Computed values

Compound  Symmetry  System  lab value  Method  Mean atomic volume [Å^3/atom]
ordered Sn0.25Ge0.25Si0.5S2  Imm2  -  -  SevenNet-l3i5 (machine-learned potential)  20.6
HfMo2N3  P-6m2  (0001) plane strained biaxially by -1.2%  -  DFT (r2SCAN)  10.4
Li2HfMoO6  R3  -  -  DFT (PBE)  10.9
ZnHgTe2  P4/mmm  -  -  DFT (PBEsol)  25.1
Hf3Ru2CoAs3  Amm2  -  -  DFT (PBE)  15.9
Li9Si4  P6_3/mmc  -  -  MACE-MPA-0 (machine-learned potential)  15.2
Ti3V2CN4  R3m  pressure: 12 GPa  -  GFN1-xTB (tight binding)  8.2
ordered Mg0.5Zn0.5O  R-3m  -  -  DFT (PBE)  9.9
GaAs  P63/mmc  -  GaAs (F-43m): volume 22.59 Å³/atom (diffraction)  DFT (PBE)  19.9
LiNbO3-type ZnGeO3  R3c  +1% biaxial strain in the (0001) plane  -  rigid-ion Morse (force field)  9.6
copper(I) oxide  Pn-3m  -  volume 12.96 Å³/atom (diffraction)  DFT (PBEsol)  12.6
cubic SZO  Pm-3m  -  SrZrO3 (Pnma): volume 13.79 Å³/atom (diffraction)  MACE-MPA-0+D3(BJ) (machine-learned potential)  14.5
Zr2TiN3  P-3m1  -  -  rev-vdW-DF2  11.2
NbMo2ReS8  P-6m2  -1.5% biaxial strain in the (0001) plane  -  PBE+D3(BJ)  17.1
In3N2As  I-4m2  -  -  PET-OMAD-S (machine-learned potential)  19.1
InAl2N3  Cm  (010) plane strained biaxially by +2%  -  SevenNet-l3i5 (machine-learned potential)  12.6